Al3N2P (P3m1) | PBEsol | room-temperature resistivity 45 μΩ cm
iridium | r2SCAN | room-temperature resistivity 5 μΩ cm [lab value: resistivity = 5.3 μΩ cm (298 K, near room temperature)]
RhNiAl2 (P4/mmm) | r2SCAN | room-temperature resistivity 9 μΩ cm
fluorite-type AuIn2, uniaxial strain ε = -1% along [001] | r2SCAN | room-temperature resistivity 8 μΩ cm [lab value: unstrained AuIn2 (Fm-3m): resistivity = 8 μΩ cm (295 K, quoted from Jan et al.)]
TaW (P4/nmm), 2:2 superlattice | PBEsol | room-temperature resistivity 5 μΩ cm
aluminum | r2SCAN | room-temperature resistivity 2 μΩ cm [lab value: resistivity = 2.8 μΩ cm (293 K)]
tantalum trialuminide (I4/mmm), fixed HfAl3 cell | PBEsol (remark: doubtful) | room-temperature resistivity 33 μΩ cm [lab value: unstrained TaAl3 (I4/mmm): resistivity = 141.9 μΩ cm]
fcc calcium (Fm-3m) | PBEsol | room-temperature resistivity 10 μΩ cm [lab value: resistivity = 3.43 μΩ cm (fcc, 273 K)]
TiW2 (I4/mmm) | PBEsol | room-temperature resistivity 12 μΩ cm
HfNbN (P3m1), on the lattice of HfMoN | PBEsol | room-temperature resistivity 27 μΩ cm
sudburyite (palladium antimonide) (P6_3/mmc) | PBEsol | room-temperature resistivity 14 μΩ cm
molybdenum | PBEsol | room-temperature resistivity 5 μΩ cm [lab value: resistivity = 5.2 μΩ cm (bcc, 273 K)]